Relaxed structures from a DFT study of Ge on Y's site in Y2O3 (Ia-3)

They can include metastable forms and reference structures, such as a clean host or a free molecule. Learned potentials proposed many of the starting structures, and made any amorphous part.

A periodic cell (GeO48Y31, charge -1), relaxed in r2SCAN with forces of up to 0.20 eV/Å left:
80
Lattice="0 0 -10.6087 0 10.6087 0 10.6087 0 0" pbc="T T T"
Ge 0.038 10.577 -10.548
O 3.812 1.383 -9.566
O 6.794 3.923 -9.578
O 1.491 6.693 -9.563
O 9.041 9.173 -9.478
O 9.548 1.505 -9.226
O 1.044 3.82 -9.234
O 6.339 6.793 -9.238
O 4.256 9.125 -9.228
O 6.679 1.042 -9.126
O 3.927 4.265 -9.119
O 9.229 6.329 -9.12
O 1.353 9.585 -9.137
Y 5.309 2.649 -8.318
Y 10.586 7.977 -8.316
Y 2.986 0.009 -7.973
Y 8.306 0.006 -7.979
Y 2.299 5.309 -7.966
Y 7.608 5.297 -7.971
Y 10.601 2.646 -7.628
Y 5.303 7.963 -7.622
O 1.372 1.047 -6.805
O 9.224 4.26 -6.803
O 3.924 6.35 -6.805
O 6.675 9.568 -6.803
O 4.252 1.496 -6.694
O 6.343 3.81 -6.687
O 1.036 6.798 -6.692
O 9.572 9.119 -6.669
O 1.491 3.929 -6.355
O 6.794 6.681 -6.358
O 3.802 9.232 -6.363
O 9.116 1.387 -6.34
Y 10.6 0.005 -5.302
Y 2.64 2.302 -5.308
Y 7.957 2.998 -5.301
Y 5.301 5.306 -5.31
Y 10.602 5.306 -5.314
Y 2.64 7.616 -5.317
Y 7.955 8.307 -5.312
Y 5.293 10.608 -5.314
O 6.774 1.382 -4.281
O 3.802 3.93 -4.271
O 9.103 6.678 -4.275
O 1.481 9.233 -4.296
O 1.038 1.494 -3.939
O 9.566 3.824 -3.933
O 4.255 6.802 -3.935
O 6.332 9.107 -3.947
O 3.915 1.039 -3.825
O 6.676 4.261 -3.813
O 1.374 6.345 -3.829
O 9.219 9.562 -3.817
Y 5.287 2.645 -3.004
Y 0.001 7.963 -3.003
Y 7.605 0.016 -2.661
Y 2.991 5.313 -2.655
Y 8.305 5.306 -2.652
Y 2.289 10.597 -2.631
Y 0 2.637 -2.305
Y 5.305 7.963 -2.312
O 9.122 1.194 -1.642
O 1.384 4.287 -1.486
O 6.675 6.345 -1.506
O 3.948 9.575 -1.5
O 6.299 1.49 -1.383
O 4.254 3.819 -1.388
O 9.557 6.807 -1.386
O 1.147 9.015 -1.45
O 1.527 1.395 -1.078
O 6.799 9.231 -1.052
O 9.117 3.963 -1.029
O 3.817 6.684 -1.049
Y 5.304 0.002 -0.007
Y 7.986 2.291 -0.032
Y 2.639 2.993 -0.012
Y 0 5.314 -0.008
Y 5.305 5.3 -0.01
Y 7.957 7.619 -0.002
Y 2.641 8.304 -0.014

A periodic cell (GeO48Y31, charge -1), relaxed in r2SCAN:
80
Lattice="0 0 -10.6087 0 10.6087 0 10.6087 0 0" pbc="T T T"
Y 7.962 7.616 -10.606
Y 2.629 8.31 -10.602
O 3.811 1.38 -9.563
O 6.791 3.923 -9.571
O 1.49 6.67 -9.573
O 9.059 9.193 -9.505
O 9.507 1.544 -9.199
O 1.046 3.811 -9.231
O 6.346 6.79 -9.232
O 4.281 9.121 -9.228
O 6.669 1.038 -9.12
O 3.929 4.263 -9.114
O 9.225 6.325 -9.124
O 1.411 9.507 -9.066
Y 5.305 2.649 -8.307
Y 10.596 7.979 -8.313
Y 8.309 0.009 -7.981
Y 2.302 5.306 -7.962
Y 7.611 5.294 -7.965
Y 2.99 10.604 -7.966
Y 10.603 2.645 -7.619
Y 5.314 7.962 -7.615
O 1.379 1.048 -6.8
O 9.228 4.26 -6.793
O 3.929 6.348 -6.804
O 6.683 9.569 -6.794
O 4.262 1.497 -6.681
O 6.347 3.807 -6.681
O 1.038 6.792 -6.688
O 9.57 9.117 -6.671
O 6.8 6.678 -6.351
O 3.817 9.229 -6.35
O 9.12 1.383 -6.329
O 1.496 3.93 -6.347
Y 5.303 0 -5.307
Y 10.607 0 -5.306
Y 2.647 2.303 -5.305
Y 7.961 2.995 -5.297
Y -0.001 5.304 -5.307
Y 5.303 5.304 -5.307
Y 2.645 7.612 -5.317
Y 7.959 8.305 -5.309
O 6.789 1.379 -4.264
O 3.806 3.93 -4.263
O 9.11 6.678 -4.267
O 1.486 9.226 -4.286
O 1.037 1.491 -3.941
O 9.568 3.817 -3.927
O 4.259 6.801 -3.933
O 6.344 9.111 -3.933
O 3.922 1.039 -3.819
O 6.677 4.26 -3.81
O 1.378 6.347 -3.821
O 9.227 9.561 -3.814
Y 5.293 2.646 -2.998
Y 0.004 7.963 -2.995
Y 8.304 5.302 -2.651
Y 7.616 0.005 -2.648
Y 2.994 5.314 -2.649
Y 2.296 10.598 -2.632
Y 0.009 2.63 -2.301
Y 5.301 7.96 -2.306
O 9.192 1.106 -1.551
O 1.382 4.282 -1.49
O 6.677 6.344 -1.5
O 3.939 9.571 -1.494
O 6.324 1.487 -1.385
O 4.259 3.818 -1.382
O 9.56 6.797 -1.383
O 1.105 9.059 -1.419
O 1.543 1.413 -1.104
O 6.797 9.228 -1.05
O 9.116 3.94 -1.04
O 3.816 6.684 -1.042
Y 5.304 -0.001 -0.002
Ge 10.607 0.001 -0.001
Y 7.978 2.298 -0.013
Y 2.644 2.991 -0.007
Y -0.001 5.304 -0.002
Y 5.304 5.304 -0.002

A periodic cell (GeO48Y31, atomic moments summing to 0.9 μB), relaxed in r2SCAN:
80
Lattice="0 0 -10.6087 0 10.6087 0 10.6087 0 0" pbc="T T T"
Y 7.986 2.271 -10.601
Y 2.642 2.987 -10.593
O 9.178 9.272 -9.655
O 3.829 1.384 -9.565
O 6.809 3.921 -9.57
O 1.49 6.706 -9.576
O 9.655 1.426 -9.277
O 1.045 3.83 -9.226
O 6.35 6.807 -9.241
O 4.234 9.122 -9.235
O 1.333 9.655 -9.184
O 6.705 1.035 -9.12
O 3.926 4.26 -9.111
O 9.232 6.373 -9.124
Y 5.319 2.654 -8.306
Y 0.009 7.987 -8.34
Y 2.986 0.018 -7.968
Y 2.303 5.319 -7.956
Y 7.616 5.311 -7.965
Y 8.337 10.597 -7.989
Y 0.017 2.643 -7.623
Y 5.296 7.962 -7.619
O 1.383 1.046 -6.781
O 9.237 4.257 -6.81
O 3.923 6.353 -6.796
O 6.687 9.567 -6.813
O 4.259 1.5 -6.684
O 6.352 3.816 -6.687
O 1.039 6.81 -6.69
O 9.572 9.117 -6.708
O 9.121 1.375 -6.376
O 1.499 3.927 -6.351
O 6.792 6.685 -6.357
O 3.801 9.239 -6.354
Y -0.001 -0.001 -5.307
Y 5.303 0 -5.307
Y 2.653 2.304 -5.291
Y 7.961 2.991 -5.314
Y -0.001 5.304 -5.307
Y 5.303 5.304 -5.307
Y 2.645 7.617 -5.301
Y 7.953 8.303 -5.322
O 6.806 1.37 -4.26
O 3.815 3.923 -4.258
O 9.108 6.68 -4.263
O 1.486 9.233 -4.238
O 1.034 1.491 -3.905
O 9.566 3.798 -3.924
O 4.253 6.793 -3.926
O 6.347 9.109 -3.93
O 3.92 1.04 -3.801
O 6.684 4.254 -3.818
O 1.369 6.351 -3.804
O 9.223 9.563 -3.833
Y 5.31 2.647 -2.994
Y 10.589 7.966 -2.991
Y 8.302 5.289 -2.657
Y 2.27 0.01 -2.624
Y 2.991 5.296 -2.649
Y 7.619 10.59 -2.645
Y 10.596 2.621 -2.274
Y 5.289 7.954 -2.308
O 1.374 4.235 -1.489
O 6.68 6.348 -1.502
O 3.902 9.573 -1.494
O 9.271 0.956 -1.432
O 6.372 1.487 -1.378
O 4.256 3.801 -1.372
O 9.562 6.778 -1.387
O 0.956 9.178 -1.339
O 1.425 1.334 -0.956
O 9.116 3.903 -1.038
O 3.797 6.687 -1.044
O 6.777 9.224 -1.048
Ge -0.001 0.001 -0.001
Y 5.303 0 -0.003
Y 5.303 5.304 -0.002
Y 10.607 5.304 -0.002
Y 7.965 7.62 -0.021
Y 2.62 8.337 -0.013
